DFT results

[GGA-PBE] (001)-oriented monoclinic HfSiO4 surface (space group P2_1/c), thickness t = 10.0 Å (remark: doubtful): calculated E_gap = 3.31 eV [lab value: bulk HfSiO4 (amorphous): band gap = 6.0 eV]
[rSCAN] cubic ordered Al0.75Ga0.25P (space group P-43m): calculated E_gap = 1.94 eV
[WC] CrNbSe4 (space group Pmn21), sheet, 1 layer: calculated E_gap = 0.00 eV
[GGA-PBEsol] monoclinic Ga2InSc3N6 (space group C2): calculated E_gap = 1.63 eV
[PBEsol0] wolframite-type TaScO4 (space group P2/c): calculated E_gap = 6.34 eV
[PW91] (11-20)-oriented hexagonal CuCo surface (space group P-6m2), thickness t = 4.9 Å: calculated E_gap = 0.00 eV
[WC] ilmenite-type NiMnO3 (remark: not the ground state): calculated E_gap = 0.21 eV [lab value: NiMnO3 (rhombohedral, R-3): band gap = 2.2 eV (nanostructure, UV-visible absorption)]
[LAK] ordered Al0.5Ga0.5Se, two-dimensional structure: calculated E_gap = 2.79 eV
[LDA] SnSiC2 (space group R3m), (11-20) surface, 6.6 Å film: calculated E_gap = 0.41 eV
[PW91] tetragonal Co2BaAs2 (space group I4/mmm): calculated E_gap = 0.00 eV [lab value: band gap = 0 eV (metallic, no gap)]
[PBE+D3(BJ)] HfSSe (space group Cm), sheet, 1 layer: calculated E_gap = 0.69 eV
[HSE06@PBE] monoclinic B3Al2As5 (space group C2): calculated E_gap = 1.61 eV
[r²SCAN] hexagonal InPtLu (space group P-62m): calculated E_gap = 0.00 eV
[HSE06@PBE] (010)-oriented monoclinic ordered Hf0.5Zr0.5O2 surface (space group P2_1/m), thickness t = 5.4 Å: calculated E_gap = 4.73 eV
[r2SCAN+rVV10] WMoSe4 (space group Pmma): calculated E_gap = 0.85 eV [lab value: Mo0.5W0.5Se2 (monolayer, P63/mmc): optical gap = 1.57 eV (monolayer, 300 K, photoluminescence)]
[HSE06@PBE] (001)-oriented baddeleyite-type TaNO surface, thickness t = 10.1 Å: calculated E_gap = 3.10 eV [lab value: bulk TaNO (P21/c): band gap = 2.4 eV (powder, metal-loaded photocatalyst)]